At the PET-OMAD-S (machine-learned potential) level, Ca6Sb3Br2Cl (space group P31m) shows a volume per atom of 34 Å3/atom. According to PET-OMAD-S (machine-learned potential), zinc-blende germanium carbide (space group F-43m, no. 216) (+1.2% [111] uniaxial strain) has a volume per atom of 12 Å3/atom. According to DFT (PBEsol), K4LiF5 (space group R-3m) has a volume per atom of 16 Å3/atom. At the DFT (PBE) level, B3AlN2P2 (space group P3m1) shows a volume per atom of 10 Å3/atom. At the PET-OMat-S+D3(BJ) (machine-learned potential) level, GeSSe (space group P3m1, no. 156) shows a volume per atom of 21 Å3/atom. According to PET-MAD-S 1.6 (machine-learned potential), Ti2NbW3Al10 (space group P4mm, no. 99) has a volume per atom of 15 Å3/atom. When TiO2 (P42/mnm) is measured, the volume is 10.41 Å³/atom (diffraction). At the PW91 level, cubic titanium dioxide (space group Fm-3m, no. 225) shows a volume per atom of 9 Å3/atom. According to SevenNet-0 (machine-learned potential), Pb2HfNbO6 (space group P4/mmm, no. 123) has a volume per atom of 14 Å3/atom. At the DFT (r2SCAN) level, ordered CoGe0.5Si0.5 (space group P2_1, no. 4) (-1.2% [001] uniaxial strain) shows a volume per atom of 11 Å3/atom. At the PET-OMAD-S (machine-learned potential) level, Co2PtPdSi2 (space group P-4m2, no. 115) (+1.5% [001] uniaxial strain) shows a volume per atom of 13 Å3/atom. At the PBEsol+D3 level, Zn4S3O (space group Cm, no. 8) (-2.4% (010) biaxial strain) shows a volume per atom of 17 Å3/atom. In experiments on CuI (F-43m), the volume is 27.74 Å³/atom (diffraction). At the GFN1-xTB (tight binding) level, gamma-copper(I) iodide (space group F-43m, no. 216) shows a volume per atom of 30 Å3/atom. At the DFT-LDA level, ordered GaP0.4As0.4Sb0.2 (space group I-4m2, no. 119) shows a volume per atom of 22 Å3/atom. As measured, unstrained AlCu (C2/m) has a volume of 14.03 Å³/atom (diffraction). According to DFT (PBEsol), AlCu (space group P4/mmm, no. 123) (+2% (110) biaxial strain) has a volume per atom of 13 Å3/atom. Experimentally, unstrained Al2O3 (R-3c) has a volume of 8.50 Å³/atom (diffraction). According to rigid-ion Morse (force field), Al2O3 (space group R3m) (-3% biaxial strain in the (0001) plane) has a volume per atom of 8 Å3/atom. According to PET-OMat-S (machine-learned potential), PrAuCd (space group P6_3/mmc, no. 194) has a volume per atom of 25 Å3/atom.